Calculated properties

hexagonal Ga₂S₃ by SevenNet-l3i5 (machine-learned potential) -> heat of formation -0.67 eV/atom [expt.: Ga2S3 (Cc): formation enthalpy = -516 kJ/mol (298 K, thermochemical tables)]
TaW2B6 in R-3m by DFT-PBEsol -> heat of formation -0.33 eV/atom
ordered LaP₀.₈Sb₀.₂ in C2/m by DFT-HSE06 (remark: doubtful: it includes the strain energy of another functional's geometry) -> heat of formation -1.71 eV/atom
AgSbH5F in I4mm by DFT-PBEsol -> heat of formation -0.04 eV/atom
Ba₂La₄As₃N₂ in I4/mmm by PET-MAD-S 1.6 (machine-learned potential) -> heat of formation -1.53 eV/atom
NbWS₃Se in P3m1 by DFT-r2SCAN (remark: doubtful: it includes the strain energy of another functional's geometry) -> heat of formation -0.94 eV/atom
Fe₁₃Ge₃ in Pm3̄m by PET-OMat-S (machine-learned potential) -> heat of formation -0.07 eV/atom
TaPdZn₂ in P4/mmm by DFT-HSE06 (remark: doubtful: it includes the strain energy of another functional's geometry) -> heat of formation -0.30 eV/atom